CuGaBr2Cl2 (C2) was studied in r2SCAN+D4, where its average volume per atom equals 26.4 Å³ per atom. Within r2SCAN meta-GGA, Zn3(BO3)2 (C2/c) is found to have a conduction-band density of states effective mass of 0.44 m₀, an electron effective mass in the lightest direction of 0.43 m₀, a heaviest principal electron mass of 0.46 m₀, a CB to CB+1 separation ΔE at the CBM k-point of 1.68 eV, a hole DOS mass of 5.18 m₀ and a lowest hole effective mass in any crystal direction of 2.32 m₀. Within r2SCAN meta-GGA, KReO4 (I41/a) is found to have a ρ of 4.73 g/cm^3, an E_hull (compound itself excluded from the hull) of -211 meV atom⁻¹ and an energy of cohesion of 5.35 eV atom⁻¹. Experimentally, KReO4 (I41/a) has a density of 4.68 g/cm³ (tetragonal). Ir5Zn2GeB2 (P4/mbm) was studied in r2SCAN meta-GGA, where its E_f equals -0.28 eV atom⁻¹. Within r2SCAN meta-GGA, V3OsSi4 (R3) is found to have a ρ of 7.25 g/cm^3, an E_hull (compound itself excluded from the hull) of 92 meV atom⁻¹, an energy of cohesion of 5.57 eV atom⁻¹ and an electronic DOS g(E_F) of 0.46 per eV per atom. Within r2SCAN, static, by perturbation theory, Sc4O4(OH)3F (Cm) is found to have a powder-averaged static SHG coefficient of 3.95 pm/V and a largest static nonlinear optical coefficient d for parallel polarisations of 5.90 pm/V. Within r2SCAN meta-GGA, K2LiVO4 (C2/m) is found to have an E_f of -2.45 eV atom⁻¹. Within DFT (PBEsol), Cs4PtAu3 (C2/m) is found to have a magnetic moment per atom of 0.00 Bohr magnetons per atom. Within r2SCAN meta-GGA, NbBr2F (C2/m) is found to have an optical transmission window width above the lowest-energy plasmon of 3.14 eV, a width of the hyperbolic energy window of 1.11 eV, a metric chroma (C*) of 15, a L* of 39, an a* value of -1 and a b* of -15. Within r2SCAN meta-GGA, ZrReTc (Imma) is found to have an average volume per atom of 17.2 Å³ per atom. Within Boltzmann equation in r2SCAN, scheelite-type LiLuF4 is found to have an average lattice thermal conductivity at 300 K (r2SCAN) of 5.33 W/(m K). Experiment gives LiLuF4 (I41/a) a thermal conductivity of 6 W/(m K) (scheelite, 300 K). Within r2SCAN+rVV10, KBiO2 (C2/c) is found to have a ρ of 6.31 g/cm^3, an E_hull (compound itself excluded from the hull) of -58 meV atom⁻¹ and an energy of cohesion of 3.84 eV atom⁻¹. KBeAs (Pnma) was studied in HSE06 hybrid DFT, where its E_f equals -0.49 eV atom⁻¹. Within r2SCAN meta-GGA, cubic SrTiO3 (Pm-3m) is found to have a conduction-band density of states effective mass of 2.33 m₀, an electron effective mass in the lightest direction of 0.69 m₀, a heaviest principal electron mass of 0.69 m₀, a CB to CB+1 separation ΔE at the CBM k-point of 0.00 eV, a hole DOS mass of 5.22 m₀ and a lowest hole effective mass in any crystal direction of 1.84 m₀. In the lab, SrTiO3 (Pm-3m) shows an electron mass of 1.3 m_e (density-of-states, degenerate n-type, Schottky barrier tunnelling). Within r2SCAN meta-GGA, Mo3Zn (Pm-3n) is found to have a ρ of 9.79 g/cm^3, an energy of cohesion of 4.56 eV atom⁻¹ and an electronic DOS g(E_F) of 0.62 per eV per atom. Within phonons at Γ and the response to a field (r2SCAN+rVV10), Al2GeI2 (I-4m2) (temperature: 300, bands: hse06, carriers: holes, doping: 19) is found to have a static dielectric constant used in AMSET of 8.3 and an effective energy of the polar optical phonons of 27 meV. Tl2GeI4 (P-62m) was studied in r2SCAN+rVV10, where its average volume per atom equals 37.4 Å³ per atom. Within r2SCAN meta-GGA, V8H3 (I-4m2) is found to have a magnetic moment per atom of 0.00 Bohr magnetons per atom. CaLaBe2Si2 (P-3m1) was studied in linear response in PBEsol, where its λ equals 0.37. Be4Si2O7(OH)2 (Cmc21) was studied in r2SCAN+rVV10, where its average volume per atom equals 8.8 Å³ per atom. Experimentally, Be4Si2O7(OH)2 (Cmc21) has a volume of 8.94 Å³/atom (diffraction). Within DFT (PBEsol), Li2TbIn (Fm-3m) is found to have an E_f of -0.32 eV atom⁻¹. Within r2SCAN meta-GGA, Na7Li2Ca3O4 (P-3m1) is found to have a magnetic moment per atom of 0.00 Bohr magnetons per atom. Within HSE06 hybrid DFT, Ti17O24S10 (C2) is found to have a calculated band gap E_g of 1.35 eV. Ga5Cr3O12 (I213) was studied in r2SCAN+U, where its E_f equals -2.20 eV atom⁻¹. MoTeS (P63mc) was studied in HSE06+D3, where its magnetic moment per atom equals 0.00 Bohr magnetons per atom. Within r2SCAN+rVV10, Sc2Zn5 (P4/mbm) is found to have an E_f of -0.09 eV atom⁻¹. Within a calculation of effective masses (r2SCAN on HSE06's structure, without spin-orbit coupling), AgCuGa2Se4 (I-4) is found to have a splitting between the spin-up and spin-down valence band maxima of 0.00 eV and a larger of mean m_e* and mean m_h* at the r²SCAN level of 0.73 m₀. Within r2SCAN+rVV10, RbAu2 (Pmma) is found to have a magnetic moment per atom of 0.00 Bohr magnetons per atom. TiMo2NiB3 (Cmcm) was studied in r2SCAN+rVV10, where its free-carrier plasma frequency along the direction where it is highest equals 3.69 eV and its anisotropy ratio of the plasma frequency (max/min) equals 1.09. YNiAl2 (Cmcm) was studied in r2SCAN+rVV10, where its magnetic moment per atom equals 0.00 Bohr magnetons per atom. NaCa2MgPd2Cd4 (P4/mbm) was studied in r2SCAN, for the best-conducting or the mean polarisation, where its lowest plasmon energy for the most conductive or the average polarisation equals 8.39 eV. Within HSE06 with spin-orbit coupling, TlGe3TeI5 (P21/m) is found to have a CBM spin splitting (HSE06) of 0.000 meV, an energy gap E_g from the HSE06 hybrid functional with spin–orbit interaction of 1.93 eV, a HSE06 spin-splitting energy ΔE at the VBM of 0.000 meV, a Rashba parameter at the conduction band minimum (HSE06) of 0.00 eV Å, a Rashba spin-orbit coupling parameter at the top of the valence band in HSE06 of 0.00 eV Å and a HSE06 lowest direct band gap minus fundamental band gap, both including spin–orbit coupling of 0.00 eV.